formula  symmetry  system  expt.  theory  remark  result
Rb2Te5  C2/m  -  -  the study of doping limits (r²SCAN+rVV10, against HSE06's band edges)  -  CBM energy minus n-type Fermi-level pinning energy 0.10 eV
Y2Hf2N3  R-3m  (01-18) slab  -  r²SCAN+rVV10  -  γ_surf 1.4 J/m2
NbRhSn  F-43m  -  -  r²SCAN+rVV10  -  net magnetic moment μ 0.0 μ_B/atom
K2ZnTiO4  Pca2_1  -  -  r2SCAN  -  bulk modulus K 56 GPa
Sn2Sb2Se5  P-3m1  -  -  the study of doping limits (r²SCAN+rVV10, against HSE06's band edges)  -  CBM energy minus n-type Fermi-level pinning energy 0.31 eV; p-type doping limit above the VBM -0.01 eV; min(n-type doping limit below CBM, p-type doping limit above VBM) -0.01 eV
cubic Laves phase PuNi2  -  -  volume = 15.29 Å³/atom (diffraction)  r2SCAN  -  atomic volume 15 Å³ per atom
Hf2TaSi2  P4/mbm  (001) slab, slab: large  -  BEEF-vdW, on RPBE's structures  -  ΔE_ads of H* (DFT, BEEF-vdW) -1.02 eV
SrHfO3  Pnma  -  -  r²SCAN+rVV10  -  atomic volume 14 Å³ per atom
ZnAl2S4  I-4  -  -  r2SCAN  -  ε_∞ (r2SCAN) 4.73
PtSeS  P3m1  -  -  r²SCAN+rVV10  -  density 8.55 g/cc; energy relative to the most stable decomposition products 11 meV/atom; crystal binding energy relative to isolated atoms 4.40 eV per atom
Zn16TcSi15O48  P1  -  -  r2SCAN  the magnetic order is undecided  largest site-resolved magnetic moment 1.42 Bohr magnetons; saturation magnetization 0.04 T; E(lowest non-FM order) − E(FM) 0.0 meV per magnetic atom
Hg2CdTe2Se  Cmc2_1  sulfur interstitial (S_i)  -  the study of a defect (r²SCAN+rVV10, against HSE06's band edges)  -  defect formation energy E_f (E_F at midgap, most favorable chemical potentials) 1.34 eV; interstitial formation energy at mid-gap (elemental reference) 1.04 eV
Hf8Zr2NiSb5  I422  -  -  r2SCAN  -  density 11.35 g/cc; energy relative to the most stable decomposition products 37 meV/atom; crystal binding energy relative to isolated atoms 5.59 eV per atom; DOS at the Fermi level 0.60 per eV per atom
monoclinic ZnWO4  -  -  volume = 11.07 Å³/atom (293 K, diffraction)  r²SCAN+rVV10  -  atomic volume 11 Å³ per atom
RbNa2Au3Bi2  R-3m  -  -  r²SCAN+rVV10  -  bulk modulus K 27 GPa
CuHg2BSe4  I-4  -  -  r²SCAN+rVV10  no self-trapped carrier was found  stabilisation energy of the self-trapped hole relative to the delocalised hole 0.00 eV
Mg4TeSe2S  P-4m2  -  -  a hybrid's calculation of manganese's light (HSE06 ΔSCF on r²SCAN+U's structure, scaled to measurement)  -  emission energy E_em of Mn²⁺ 2.165 eV
tetragonal SrMoO4  -  -  -  r2SCAN  -  E_f(V_O) at the surface 5.11 eV
CdTiO3  Pna21  -  CdTiO3 (orthorhombic, Pnma): density = 6.5 g/cm³ (298 K)  r2SCAN  -  density 6.27 g/cc; energy relative to the most stable decomposition products 27 meV/atom; crystal binding energy relative to isolated atoms 5.36 eV per atom
BaSe2O5  P2_1/c  -  -  HSE06  -  enthalpy of formation -1.5 eV per atom
Y3In2Ga3O12  Ia-3d  -  Y3In2Ga3O12 (Ia-3d): band gap = 4.96 eV (powder, Cr3+-doped phosphor host)  HSE06  -  calculated E_g (direct) 4.57 eV; density 5.99 g/cc; energy relative to the most stable decomposition products -9 meV/atom
Pb24Ti7GeO40  P1  -  -  r²SCANh  -  calculated bandgap energy 3.6 eV
Chevrel-phase Mo3Se4  -  -  volume = 21.06 Å³/atom (diffraction)  r²SCAN+rVV10  -  atomic volume 21 Å³ per atom
Cr4Sn3Ge(PO4)8  Cm  -  -  r²SCAN+U  -  shear modulus μ 39 GPa; modulus of elasticity in tension 91 GPa
inverse trirutile Cr2WO6  -  (110) slab, atoms: relaxed in HSE06  -  r²SCAN+rVV10  -  IE (semilocal DFT) 6.72 eV; semilocal EA 5.55 eV
Pb3Se4  R-3m  (11-23) slab  -  r²SCAN+rVV10  -  work function Φ 4.7 eV
ScHf3N4  Pm-3m  -  -  PBEsol  -  enthalpy of formation -2.0 eV per atom
KBaPS4  Pnma  -  -  G₀W₀@r²SCAN  -  bandgap calculated with G0W0 4.29 eV
KTlCO3  C2/c  -  -  r²SCAN+rVV10  -  density 5.32 g/cc; energy relative to the most stable decomposition products 8 meV/atom; crystal binding energy relative to isolated atoms 4.85 eV per atom
Na2SnSe3  Cc  -  -  HSE06  -  calculated bandgap energy 2.1 eV
GaAlSb2  R3m  (01-18) slab  -  r2SCAN  -  γ_surf 0.6 J/m2
(SF3)(BF4)  Pnma  -  volume = 13.77 Å³/atom (diffraction)  r²SCAN+rVV10  -  atomic volume 12 Å³ per atom